Computed values

compound; space group; method; remark; net moment [μB per atom]; expt.
Al5HfPd2; I4/mmm, no. 139; r²SCAN; -; 0.00; -
GaTa; Cmmm, no. 65; r²SCAN; -; 0.00; -
SiV; P2_13, no. 198; r²SCAN; -; 0.00; -
Cu2Sb-type manganese aluminum germanide; -; r²SCAN; -; 0.80; net moment 0.567 μB/atom (extrapolated to 0 K, by magnetisation measurements, on a single crystal)
AlCdF6Na; Pnma, no. 62; r²SCAN; -; 0.00; -
Hf6N; P-31m; r²SCAN; -; 0.00; -
Hf5Te4; I4/m, no. 87; r²SCAN; -; 0.00; -
T2-B2SiTa5; I4/mcm, no. 140; r²SCAN; -; 0.00; -
AsNp2Rh3; R-3m, no. 166; r²SCAN; -; 0.00; -
Ca2YO3; Immm; r²SCAN; -; 0.00; -
TiTe; P63/mmc; r²SCAN; the magnetic order is undecided; 0.00; -
AsAu5Pd6; Cmmm, no. 65; r²SCAN; -; 0.00; -
CN4Ti5; R-3m, no. 166; r²SCAN; -; 0.00; -
MgNSc3; Pm-3m, no. 221; r²SCAN; -; 0.00; -
Ti2NbB4; Imm2; r²SCAN; -; 0.00; -
CoLa4Sn; F-43m, no. 216; r²SCAN; the magnetic order is undecided; 0.04; -
NiTa; R-3m, no. 166; r²SCAN; the magnetic order is undecided; 0.13; -
SrAu2Zn3; P6/mmm; r²SCAN; -; 0.00; -
CoNi2; Cmcm, no. 63; r²SCAN; -; 1.12; -
beryllium telluride (BeTe); F-43m, no. 216; r²SCAN; -; 0.00; -
C2TaTi2; C2/c, no. 15; r²SCAN; -; 0.00; -
cesium fluorosulfite (CsSO2F); P2_1/m, no. 11; r²SCAN+rVV10; -; 0.00; -
Nb6SbSn; Pm-3, no. 200; r²SCAN; -; 0.00; -
HfSe4Ta; C2/m, no. 12; r²SCAN+rVV10; -; 0.00; -
HfSe6Ta2; C2/m, no. 12; r²SCAN+rVV10; -; 0.00; -
Zr7N8; P-1; r²SCAN; -; 0.00; -
Al6O12Sr4Te; I-43m, no. 217; r²SCAN; -; 0.00; -
MnNi12Sb3; P4/mmm, no. 123; r²SCAN; the magnetic order is undecided; 0.41; -
CaSc2Te4; Pnma, no. 62; r²SCAN; -; 0.00; -
Hf2Mn3Ni; R-3m, no. 166; r²SCAN; -; 1.29; -
pyrite-type magnesium peroxide; -; r²SCAN; -; 0.00; -
Mg3MoO6; R-3, no. 148; r²SCAN; -; 0.00; -